| Crystal | Symmetry | System | Method | Remark | Result | expt. |
|---|---|---|---|---|---|---|
| tetragonal Ba4As | I4/m, #87 | Ba_i (q = 0) defect, 25-atom cell | DFT-PBEsol | - | largest shift of a host atom 1.031 Å | - |
| rhombohedral Mg4PdZn2 | R-3m, #166 | - | BEEF-vdW | doubtful: it includes the strain energy of another functional's geometry | formation energy -0.23 eV per atom | - |
| hexagonal HfRu6Zn | P-6m2, #187 | - | r²SCAN+rVV10 | - | formation energy 0.03 eV per atom | - |
| hexagonal BaGaGe | P63/mmc, #194 | Sr_Ba defect (site 2 of 2), 1 in 12 | HSEsol | - | density of states within about 0.4 eV of the Fermi level 0.367 states/eV per atom | - |
| BaSi2 | Pnma | Pd substituting for Si (site 3 of 3), 1 in 16 | rev-vdW-DF2 | - | substitution energy 0.75 eV | - |
| Ti4AlN3 MAX phase | - | Ta_Al defect, 12.5% Ta | DFT (LDA) | - | computed gap between filled and empty levels 0.000 eV | - |
| trigonal FeCo4 | P-3m1, #164 | - | EAM (force field) | - | elastic constant C44 56.54 GPa; Poisson's ratio (Hill average) 0.354; longitudinal speed of sound in a polycrystal 5.368 km/s; transverse speed of sound in a polycrystal 2.549 km/s; elastic Debye temperature 381.8 K | - |
| Ag2S3 | Fdd2 | (100) surface, 6.0 Å film | DFT-r2SCAN | - | mean distance to the nearest neighbour 2.220 Å; distance between the film's outermost nuclei 5.764 Å; shortest distance between two atoms 2.016 Å | - |
| PdNi4S8 | F-43m | (001) surface, 14.2 Å film | DFT-PBEsol | - | work function 5.39 eV | - |
| orthorhombic Pd6NiIn5 (001) surface | Immm, #71 | 6.5 Å film | DFT-r2SCAN | - | computed band gap 0.00 eV | - |
| orthorhombic Nb2Sn3 (001) surface | Cmce, #64 | 10.6 Å film | DFT-PBEsol | - | density of states within about 0.2 eV of the Fermi level 0.684 states/eV per atom | - |
| monoclinic Pt2Pd3Zn2 (100) surface | C2/m, #12 | 13.1 Å film | DFT-r2SCAN | - | surface energy 1.80 J/m² | - |
| hexagonal Mg2Mo3O8 | P63mc, #186 | - | DFT-r2SCAN | doubtful: a label or description may not fit the structure that was computed | lattice constant a 5.753 Å; lattice constant c 10.34 Å | a = 5.763, c = 9.877 Å (293 K, diffraction) |
| BaLaTe2 | R-3m | - | DFT-HSE06 | - | density of states within about 0.2 eV of the Fermi level 0.428 states/eV per atom; mean Fermi velocity 6.016 10⁵ m/s | - |
| trigonal La2Pd6Al (10-10) surface | P-3m1, #164 | 14.9 Å film | DFT-HSE06 | - | work function 3.16 eV | - |
| orthorhombic La3Al2Sn2 (010) surface | Immm, #71 | 6.8 Å film | DFT-PBEsol | - | surface energy 1.19 J/m² | - |